{"compound": "SrAgBi", "space_group": "#187", "method": "PET-OMat-S (machine-learned potential)", "volume [Å³ per atom]": 31.9, "experiment": "SrAgBi (P63/mmc): volume 29.10 Å³/atom (diffraction)"}